Crystal & Space group & experiment & Theory & Average volume per atom [A^3/atom] \\
\hline
PbFCl-type LaOI & P4/nmm & volume 26.12 Å³/atom (diffraction) & PET-OMAD-S (machine-learned potential) & 29.2 \\
NbO$_{5}$Ta & Cmcm & - & DFT-PBEsol & 18.7 \\